Lattice constant c: theory against experiment

SmNi9In2 (P4/mbm)
- calculated, DFT (PBE): 4.855 Å
- measured: 4.83 Å (YNi9In2 type)

Eu2O2Se (P-3m1)
- calculated, DFT (PBEsol): 6.935 Å
- measured: 6.876 Å (single crystal, 100 K, single-crystal X-ray diffraction)

PrC3O6H3 (R3m)
- calculated, DFT (PBEsol): 4.046 Å
- measured: 4.081 Å (296 K, diffraction)

D022 VPd3 (I4/mmm)
- calculated, DFT (PBEsol): 7.703 Å
- calculated, r2SCAN meta-GGA: 7.785 Å
- measured: 7.753 Å (D022)

Tl2ZnF4 (I4/mmm)
- calculated, HSE06 hybrid DFT: 14.21 Å
- calculated, r2SCAN meta-GGA: 13.91 Å
- measured: 14.1 Å (K2NiF4 type)

LuPdIn (P-62m)
- calculated, r2SCAN meta-GGA: 3.713 Å
- measured: 3.684 Å (Fe2P type)
- measured: 3.692 Å (room-temperature powder XRD)

EuBi2O4Br (P4/mmm)
- calculated, DFT (PBEsol): 9.148 Å
- calculated, DFT (PBE): 9.409 Å
- measured: 9.179 Å (diffraction)

CaS2C2O6F6 (R-3)
- calculated, rev-vdW-DF2: 31.66 Å
- calculated, HSE06+D3: 31.11 Å
- measured: 31.142 Å (synchrotron X-ray powder diffraction)